SiH$_2$Cl(a) → SiH$_2$(a) + Cl(a) on the W(110) facet was studied in harmonic transition-state theory on r2SCAN+rVV10//rev-vdW-DF2 (remark: the same calculation in rev-vdW-DF2 missed its lab check on barriers), where its log10 of the forward rate constant in s⁻¹ (200 °C) equals 8.6, its log10 of the forward rate constant in s⁻¹ (300 °C) equals 9.4, its log10 of the forward rate constant in s⁻¹ (400 °C) equals 9.9 and its log10 of the backward rate constant in s⁻¹ (300 °C, per site at unit coverages) equals 1.3.

Within r2SCAN+rVV10, a gain peak (mostly the N-H stretch of hydrogen-bonded NH bonded to two Si) in the infrared difference spectrum (after less before, reacting groups only, field normal to the surface, 20 cm-1 line width) of the step Mo(CO)6 → Mo(CO)5* + CO on β-Si3N4(0001) with 6.0 NH2 and 6.0 NH per nm² (1.5 nm² cell) (remark: such values missed their lab check in r2SCAN+rVV10; the product may have lower forms) is found to have a harmonic wavenumber of 3473 cm-1.

Within hybrid DFT (HSE06), the Au-Sb pair (AuSi–SbSi) in silicon (μ$_{tot}$(q = 0) = 2 μB, μ$_{tot}$(q = -1) = 1 μB) (remark: the spin is unsure; such barriers missed their lab check, and real ones can be far lower) is found to have a Marcus capture barrier (electron capture at charge 0) of 0.07 eV and a Marcus capture barrier (hole capture at charge -1) of 0.57 eV.

Within LDA on r2SCAN geometries, the extrinsic SF on (111) in zinc sulphide (F-43m) is found to have a step in an electron's potential energy across the fault (going towards the cation face) of 0.006 eV.

Within RPBE//rev-vdW-DF2, Mo/N-terminated β-Mo$_2$N(001) with adsorbed Mo(CH$_3$NCH$_2$) (remark: the same calculation in rev-vdW-DF2 missed its lab check) is found to have a formation energy (against Mo(s), CH4(g), NH3(g) and H2(g)) of 4.03 eV.

A Zn atom (bonded to 4 O at 1.89 to 2.11 Å) (the 2nd highest in coupling of 3 such) in amorphous InGaZnO$_4$ generated with a cooling rate of 270 K/ps (defect-free quenched configuration #8) was studied in r2SCAN with semicore states (remark: such values missed their lab check; a learned potential made the glass), where its quadrupole coupling C_Q of ⁶⁷Zn equals 29.1 MHz.

the Ruddlesden-Popper form of Ca$_2$HfO$_4$ (film orientation: (001), biaxial strain: -2%, space group: Pbca) was studied in r2SCAN+rVV10 (remark: not checked against measurements), where its effective coordination number of Hf equals 6, its largest displacement of Hf from its ideal site equals 0.00 Å and its largest displacement of O from its ideal site equals 0.60 Å.

HfCp2Cl2 adsorbed on dried amorphous SiO2, with strained, exposed Si and 1.4 free OH per nm² (molecular adsorbate, areal density 0.69 nm⁻²) was studied in r2SCAN+rVV10 (remark: one small patch, and a learned potential made the glass; the surface is metastable, as it has a lower form), where its shortest bond from adsorbate Cl to surface Si equals 2.21 Å, its shortest bond from adsorbate Hf to surface O equals 2.14 Å, its largest change in Hf-Cl bond length on adsorption equals 0.298 Å, its largest change in Hf-C bond length on adsorption equals 0.050 Å and its largest change in C-C bond length on adsorption equals -0.015 Å.

Within PBE0-D3(BJ), the gas-phase reaction Y(OEt)3 + H2O → Y(OH)(OEt)2 + EtOH (remark: not checked against measurements) is found to have a reaction enthalpy at 298 K of 7.4 kJ/mol and a reaction entropy at 298 K and 1 bar of 20 J/(mol K).

Within scalar-relativistic Hartree-Fock, an isolated pair of neutral Cu and Sn atoms (lowest electronic state found, relative to the separate atoms) (remark: not checked against measurements) is found to have an interaction energy (2.2 Å apart) of 0.190 eV.

Within PBEsol on r2SCAN geometries, the recoil ejection of CuCl from the surface of initially adsorbate-free Cu(111) slab with Cl added at an areal density of 4.6 nm⁻² (kick along the outward normal to the group CuCl as a whole with ligands that it shared with its neighbours, which has 9 Cu-Cu and 2 Cl-Cu bonds to the surface and whose Cu lies 1.82 Å below the highest atom, 0.66 nm² cell at 0 K) (remark: the same calculation in r2SCAN missed its lab check on differences between elements' cohesive energies) is found to have a frozen-atom removal energy (to take neutral CuCl far away with every atom frozen) of 5.04 eV.

Within scalar-relativistic r2SCAN, a free pair of neutral iron and antimony atoms (lowest state found, V(r)/(Z_1Z_2e²/4πε_0r)) (remark: not checked against measurements) is found to have a screening function (2.2 Å apart) of -0.000193.

Within r2SCAN+rVV10, wurtzite AlN with In on 33.3% of the cation sites ((0001) film at +3% biaxial strain, one quasi-random Al32In16N48 cell) (remark: not checked against measurements) is found to have a static permittivity perpendicular to c (at fixed strain) of 9.83 and a static permittivity along c (at fixed strain) of 11.22.

an O vacancy near the interface of amorphous SiO2 on amorphous InGaZnO4 (model 2) (4.4 Å into the amorphous SiO2 from interface 1, at a site bonded to 2 Si, Fermi level at the VBM of amorphous InGaZnO4, against O2 molecules) was studied in DFT (r2SCAN) (remark: one site in one model; not checked against measurements), where its formation energy (charge +1) equals 5.43 eV and its formation energy (charge 0) equals 6.09 eV.

cyclic C(CHCH$_3$)CHCHCHCH adsorbed on the Ir(211) surface was studied in r2SCAN+rVV10//rev-vdW-DF2 (remark: the same calculation in rev-vdW-DF2 missed its lab check), where its adsorption energy (negative if bound) equals -4.53 eV and its formation energy (against CH4(g) and H2(g)) equals 4.81 eV.

Within r2SCAN+rVV10//rev-vdW-DF2, CH$_2$C(O)CHC(CH$_2$)O(ads) on CO-precovered Ru(0001) with a CO areal density of 3.9 × 10^14 cm⁻² (supercell area of 1.02 nm²) (remark: the same calculation in rev-vdW-DF2 missed its lab check on clean surfaces) is found to have a formation energy (against CH4(g), H2O(g) and H2(g)) of 4.24 eV and a change in adsorption energy from the clean surface (positive if weaker) of 0.23 eV.

Experimentally, Hf2Al3 (Fdd2) has a = 9.529, b = 13.763, c = 5.522 Å (on the paper's own axes). Within DFT (r2SCAN), Hf$_2$Al$_3$ (Fdd2) (unit cell chosen so that c < a < b) is found to have a lattice constant a of 9.493 Å, a lattice constant b of 13.765 Å and a lattice constant c of 5.496 Å.

The reaction Si-C + H2 → Si-H + H-C of one molecule with one Si-C bond in amorphous SiBCN containing 8 atomic percent hydrogen (modeled as Si$_{28}$B$_{24}$N$_{54}$C$_8$H$_{10}$) (single typical site: bond length 1.9 Å, Si under attack with 2 N and 2 C neighbors, departing C with 2 B and 2 Si neighbors and angles to the bond of 95°, 115° and 130°) was studied in PBE0-D3(BJ) on r2SCAN+rVV10 geometries (remark: the same calculation in r2SCAN+rVV10 missed its lab check on reaction energies; the glass is a bond-switching model; this glass's gap and easiest reactions may be those of defects), where its reaction energy (from the free gas and the empty glass, negative if favourable) equals 1.24 eV.

interstitial H in amorphous In-Ga-Zn-O with an In:Ga:Zn atomic ratio of 4:2:3 (168-atom supercell, sample 5) was studied in DFT (r2SCAN) (remark: a learned potential made the glass; not checked against measurements), where its mean energy over all O sites, relative to the most stable form found (charge +1) equals 1.04 eV and its standard deviation of the energy over all O sites (charge +1) equals 0.41 eV.

surface decomposition of CH$_3$CH(CH$_3$)CH(CH$_3$)CH$_3$* to CH$_3$CH(CH$_3$)C(CH$_3$)CH$_3$* + H* on the Al termination of RuAl(100) was studied in optB88-vdW//rev-vdW-DF2 (remark: not checked against measurements), where its reaction energy (each species adsorbed separately) equals 0.26 eV.

The reaction Ge2H6(g) → GeH3* + GeH3* (dissociative adsorption; GeH3 goes to the Ge atom and GeH3 to the Si atom) at the two atoms of one dimer (bare Ge and bare Si) on otherwise H-saturated Ge(001)(2×1) (2.56 nm² supercell) was studied in r2SCAN+rVV10, where its Ge-Ge distance at the transition state (a bond that the reaction forms) equals 2.79 Å, its Ge-Si distance at the transition state (a bond that the reaction forms) equals 2.93 Å, its Ge-Ge distance at the transition state (a bond that the reaction breaks) equals 2.63 Å and its lower bound on the transition state's imaginary frequency equals 218 cm-1.

cobalt disilicide (Fm-3m) (CaF2-type, uniaxial tensile stress along [100] superimposed on a fixed hydrostatic pressure of 8 GPa, other stresses relaxed, stress and strain measured from the pressurized state) was studied in DFT (r2SCAN) (remark: run without spin, though a magnetic state lies lower at the highest stress), where its distance between the Si-Si neighbours that the load stretches most (at 12.5% tensile strain) equals 2.952 Å.

Within r2SCAN on r2SCAN+rVV10 geometries, the reaction Si-CH3 + HCl → Si-Cl + CH4 of one molecule with one Si-CH3 bond in methyl-terminated OSG (SiCOH) with Me/Si ≈ 0.67 (Si$_{27}$C$_{18}$O$_{45}$H$_{54}$ cell) (mean of representative bonds, n = 3) (remark: barely checked against measurements; the glass is a bond-switching model; probably about 0.2 eV too low, to judge by coupled cluster on molecules) is found to have a transition-state energy (relative to the free gas and the empty glass) of 1.88 eV and an activation barrier (from the molecule's lowest state beside the bond) of 1.87 eV.

the gas-phase dissociation CuH(vtms) → CuH + SiMe3(vinyl) (vtms: vinyltrimethylsilane) was studied in r2SCAN-D4//ωB97X-D3(BJ) (remark: not checked against measurements), where its bond dissociation energy at 0 K equals 1.54 eV.